Simulation summary

Calculations on KTbS2 [R-3m] with GGA-PBEsol yield a unit-cell parameter a of 4.014 Å, a c-axis lattice parameter of 21.71 Å, a theoretical density of 4.311 g/cc, an average nearest-neighbor distance ⟨dNN⟩ of 2.848 Å and a minimum distance between any two atoms of 2.744 Å. As measured, it has a = 4.052 Å (single crystal, single-crystal X-ray diffraction).